Formula; Symmetry; Case; Functional; Result; lab value
SnGe₂C; R3m, #160; -; PBEsol; formation energy per atom 0.48 eV per atom; -
WRu₂Pt; P4/mmm, #123; -; BEEF-vdW; "ab-plane ρ × λ 10.19 10⁻¹⁶ Ω m²; product of resistivity and electron mean free path along the c direction 12.75 10⁻¹⁶ Ω m²"; -
BaSbO₃; R3̄, #148; at the lattice parameters of BaBiO₃; HSE06; theoretical Eg 1.64 eV; unstrained BaSbO3 (breathing-distorted cubic perovskite, Fm-3m): smallest direct gap = 2.54 eV (powder, 300 K, diffuse reflectance spectroscopy)
Ti₂NbCuAl₄; Pmmm, #47; -; SevenNet-0 (machine-learned potential); atomic volume 15.7 Å³ per atom; -
Ti4CSb2N; P-3m1; -; r2SCAN; atomic volume 14.7 Å³ per atom; -
ordered BaRh₂GaAs₀.₅P₀.₅; Amm2, #38; -; PET-OMat-S (machine-learned potential); "modulus of rigidity (Hill average) 35.49 GPa; modulus of elasticity (Hill average) 88.88 GPa; ω_max(Γ) of the simulation cell 346.8 cm-1; ΔE_mix vs. I4mm BaRh₂GaAs and I4mm BaRh₂GaP 1.087 meV atom⁻¹; ν_VRH 0.252; vL (polycrystal) 3.863 km/s"; -
CSi9; Imm2; -; r2SCAN; atomic volume 17.8 Å³ per atom; -
Nb₂W₃Al; R3̄m, #166; -; HSE06; theoretical Eg 0.00 eV; -
HfZrS3Se; Pm; -; r2SCAN+D3(BJ); theoretical Eg 1.07 eV; -
La₈AgAuAl₂; I4/mmm, #139; -; HSE06; density of states within about 0.4 eV of the Fermi energy 0.772 states/eV per atom; -
TiPt₃; I4/mmm, #139; at the lattice parameters of TiAl₃; rev-vdW-DF2; "density of states within about 0.2 eV of the Fermi energy 0.670 states/eV per atom; mean Fermi velocity ⟨vF⟩ 3.331 10⁵ m/s"; -
ordered Sn₀.₉Si₀.₁; R3m, #160; (0001) in-plane biaxial strain of +3%, no out-of-plane cell relaxation; r2SCAN; frequency of the lowest Γ-point optical mode (negative values denote imaginary frequencies) 28.47 cm-1; -
ordered PbS₀.₂₅Se₀.₂₅Te₀.₅; R3̄m, #166; -; HSE06; theoretical smallest direct gap 1.039 eV; -
ZrSnSSe₃; P3m1, #156; P = 2 GPa; HSE06+D3; "unit cell dimension a 3.730 angstrom; length of lattice vector c 11.86 angstrom; density 5.568 g/cm³; nearest-neighbor distance averaged over all atoms 2.632 angstrom; minimum first-shell coordination distance d_min of S 2.552 angstrom; longest S–X distance (X = first-shell neighbor) 2.552 angstrom"; -
Sr₂YScPt₄Zn₂; C222, #21; -; r2SCAN; atomic volume 22.0 Å³ per atom; -
wurtzite beryllium monoxide; P6₃mc, #186; (101̄0) in-plane biaxial strain of +2%, no out-of-plane cell relaxation; HSE06; theoretical Eg 9.11 eV; unstrained BeO (wurtzite, P63mc): band gap = 10.6 eV